Calculated properties

crystal; symmetry; case; theory; remark; result; measured
CdI2-type TiCl2; -; -; BEEF-vdW; in its own antiferromagnetic order; total magnetic moment per atom 0.00 Bohr magnetons per atom; -
ferberite (FeWO4); -; -; vdW-DF3-opt2; -; formation energy from the elements -1.95 eV/atom; formation enthalpy -1155 kJ/mol (298 K)
EuO; Fm-3m; -; r2SCAN0; -; Eu spin moment 6.81 μ_B; ordered moment 6.9 μB (rock salt, for Eu)
CaF2; Fm-3m; -; LDA; -; static k value 7.3; static permittivity 6.92 (fluorite, 298 K)
copper nitride Cu3N; Pm-3m; -; r2SCANh; -; formation energy from the elements 0.19 eV/atom; formation enthalpy 75 kJ/mol, or 0.194 eV/atom (298 K)
thallium niobium sulfide Tl4Nb2S11; P-1; -; AM05; -; cell volume per atom 26.8 Å³ per atom; volume 25.44 Å³/atom (diffraction)
Rb3Ti3O(PO4)3(P2O7); Pca2_1; geometry optimized with r2SCAN; B3LYP; -; calculated VBM–CBM gap 4.60 eV; band gap 3.54 eV (orthorhombic, UV-Vis diffuse reflectance)
lithium fluoride LiF; -; -; HSE06+D3; of the electrons alone, at long wavelengths; "real part of the refractive index 1.41; optical birefringence 0.000"; refractive index 1.39 (visible spectrum)